Simulation summary

Pb2HfTiO6 in #123
functional: MACE-MPA-0 (machine-learned potential)
cell volume per atom: 13.5 A^3/atom

Nb5VN6 in P-6
functional: SCAN
density of states N(E) averaged over approximately EF ± 0.4 eV: 0.209 states/eV per atom

ZrTi5N6 in #12, (100)-oriented surface, 19.2 Å film
functional: WC
remark: doubtful: it includes the strain energy of another functional's geometry
surface energy: 1.75 J m-2

V2MnFe in #123
functional: r²SCAN
remark: doubtful
E_form: -0.16 eV per atom

Ta3Ge2Si4 in #21
functional: GGA-PBEsol
cell volume per atom: 14.8 A^3/atom

Zn2GeO4 in #122, (110)-oriented surface, 7.6 Å film
functional: HSE06@PBE
calculated energy band gap: 3.97 eV
experimental value: bulk Zn2GeO4 (R-3): band gap 4.68 eV

Ba2ZrTiO6 in P4mm, neutral Ba-on-Zr antisite, 40-atom cell
functional: LDA
remark: doubtful: the moment doesn't fit the electron count, so bands are partly filled on this k-mesh
calculated largest eigenvalue gap in the neighborhood of the Fermi level: 2.155 eV
calculated highest occupied to lowest unoccupied eigenvalue gap: 0.000 eV
experimental value: undoped Ba2ZrTiO6 (alloy, Pm-3m): band gap 3.3 eV (diffuse reflectance)

PtSeTe in #156, atomically thin sheet, 1 layer
functional: r²SCAN
remark: doubtful
electron affinity (EA): 4.77 eV

Ni3Sn-type Ti3In, (0001)-oriented surface, 7.1 Å film
functional: revPBE
calculated energy band gap: 0.00 eV

LiCl in #71, Se atom occupying a Cl lattice site, under +1.5% of biaxial strain in the (110) plane, 1 in 27
functional: GGA-PBEsol
energy of substitution: 3.53 eV

CoCu4 in C2/m
functional: MEAM (force field)
bulk modulus: 157 GPa

BiSb7 in #160, neutral Bi-on-Sb antisite defect (site 3 of 3), 32-atom cell
functional: r²SCAN
mean radial displacement of the defect's first coordination shell (positive outward): 0.035 Å
greatest distance moved by any host atom: 0.055 Å

Na2Ag4NbBiTe8 in Amm2
functional: GGA-PBEsol
E_form: -0.13 eV per atom

GaAlNAs in #156, (11-20)-oriented surface, 7.1 Å film
functional: SevenNet-l3i5 (machine-learned potential)
surface energy: 0.14 J m-2

ZnGeN2 in #160
functional: WC
remark: doubtful: it includes the strain energy of another functional's geometry
E_form: -0.25 eV per atom

hexagonal ReB2, Al atom occupying a B lattice site, 1 in 16
functional: rSCAN
density of states N(E) averaged over approximately EF ± 0.4 eV: 0.213 states/eV per atom